Crystal & Symmetry & Case & expt. & Functional & Remark & Result \\
\hline
Sc2ZrNi4Si4 & Immm & - & - & GGA-PBEsol & - & energy of formation -0.94 eV per atom \\
Sc$_2$S$_2$Se & Immm & - & - & LDA & - & mean electron mass 0.45 electron masses \\
Mn6Fe2Co & Immm & - & - & MEAM (force field) & - & elastic Debye temperature 377.2 K \\
Mg2Rh & Cmcm & (110) surface, 12.4 Å film & - & r²SCAN & - & density of states within about 0.2 eV of the Fermi level 0.373 states/eV per atom \\
Co$_3$RuNi$_2$Ga$_6$ & I4mm & - & - & r²SCAN & doubtful: it includes the strain energy of another functional's geometry & energy of formation -0.29 eV per atom \\
WNi3 & I4/mmm & - & - & GGA-PBEsol & - & density of states within about 0.4 eV of the Fermi level 0.676 states/eV per atom \\
Zn2In2S5 & R3m & sheet, 1 layer & - & rVV10 & doubtful & work function 4.16 eV \\
pyrite-type tin(IV) oxide & Pa$\bar{3}$ & Pd$_{Sn}$ defect, 1 out of 8 & - & HSE & - & substitution energy 4.44 eV \\
Li2MgIn & Fm-3m & (110) surface, 11.7 Å film & - & HSE & doubtful & density of states within about 0.2 eV of the Fermi level 0.305 states/eV per atom \\
Fe3NiGa12 & Amm2 & - & - & GGA-PBEsol & - & density of states within about 0.4 eV of the Fermi level 0.344 states/eV per atom; spin polarisation near the Fermi level 4.22 %; largest spin moment on one atom 0.418 μB; energy of mixing from NiGa3 and FeGa3 in the P42/mnm structure -0.219 meV/atom \\
(010)-oriented Na$_2$PtS$_2$ surface & Immm & film thickness 6.6 Å & - & rev-vdW-DF2 & - & electron affinity 3.43 eV \\
(11$\bar{2}$0)-oriented YCuP surface & P$\bar{6}$m2 & film thickness 5.8 Å & - & r2SCAN+SOC & - & density of states within about 0.2 eV of the Fermi level 0.430 states/eV per atom \\
BaCaZn & P4/nmm & - & - & HSE & doubtful: it includes the strain energy of another functional's geometry & energy of formation -0.11 eV per atom \\
Sc3Sb2Te & - & (010) film, about 12 Å thick ({110} on the underlying cubic axes), with Nb for the outermost Sb & - & rVV10 & - & work function 3.84 eV \\
Sc$_4$RhPt$_2$Pd & R$\bar{3}$m & Al$_{Pt}$ defect, 1 out of 8 & - & GGA-PBEsol & - & substitution energy 1.58 eV \\
Li5CuO4 & - & (100) film, about 10 Å thick (on the ordered crystal's own axes) & - & HISS & - & calculated smallest direct gap 3.420 eV \\
(100)-oriented MoPd$_2$ surface & Cmcm & film thickness 12.3 Å & - & EAM (force field) & - & surface energy 1.50 J/m² \\
PdNiZn$_5$ & P4/mmm & Fe$_{Ni}$ defect, 1 out of 4 & - & HSE & doubtful & net spin moment of the cell 2.843 μB \\
Ba2Al3GaO8 & P3 & - & - & GGA-PBEsol & - & energy of formation -2.87 eV per atom \\
TiNb4TaC6 & P1 & neutral C vacancy (next to 4 Nb and 2 Ta), 36-atom cell & - & HSE12s & - & density of states within about 0.4 eV of the Fermi level 0.276 states/eV per atom \\
LaCoGe2 & Cmcm & (001) surface, 12.6 Å film & - & SOGGA & doubtful: it includes the strain energy of another functional's geometry & surface energy 1.43 J/m² \\
Sc$_6$Ru$_5$Ge & Immm & - & - & optPBE-vdW & - & density of states within about 0.4 eV of the Fermi level 0.453 states/eV per atom \\
TaWV2S8 & Pmm2 & Al substituting for V (site 1 of 2), 1 in 4 & - & LDA & doubtful & net spin moment of the cell 0.000 μB \\
Ga$_2$TeSe$_2$ & P1 & - & - & WC & doubtful: it includes the strain energy of another functional's geometry & energy of mixing from Ga2Se3 and Ga2Te3 in the Cc structure 11.00 meV/atom \\
LuAu4 & I4/m & - & - & GGA-PBEsol & - & volume 18.2 Å³ per atom \\
(110)-oriented Y$_5$RuIr$_4$ surface & P4/mmm & film thickness 9.6 Å & - & r²SCAN & - & calculated band gap 0.00 eV \\
DyRuAsO & P4/nmm & - & volume 16.20 Å³/atom (295 K, diffraction) & GGA-PBEsol & - & volume 15.9 Å³ per atom \\
Ga$_3$Al$_2$P$_2$As$_3$ & Cm & neutral Al$_{As}$ defect (next to 3 Al and 1 Ga), supercell of 30 atoms & - & HSEsol & doubtful: the moment doesn't fit the electron count, so bands are partly filled on this k-mesh & calculated widest gap near the Fermi level 0.638 eV; calculated gap between filled and empty levels 0.000 eV; net spin moment of the cell 1.5 μB; largest spin moment on one atom 0.220 μB \\
HfTi3C2 & P-3m1 & neutral Hf vacancy, 36-atom cell, from the pure elements & - & r²SCAN & - & defect formation energy 4.79 eV \\
Ga$_4$Al$_3$N$_7$ & Cm & Zn$_{Ga}$ defect (site 4 of 4), 1 out of 8 & - & optB88-vdW & doubtful: it includes the strain energy of another functional's geometry & substitution energy 2.34 eV \\
FeIr$_2$ & P$\bar{3}$m1 & - & - & r²SCAN & - & lattice constant a 2.699 Å; lattice constant c 6.471 Å \\
(100)-oriented ordered W$_{0.8}$Mo$_{0.2}$ surface & I4/m & film thickness 7.0 Å & - & HSE & - & work function 4.27 eV \\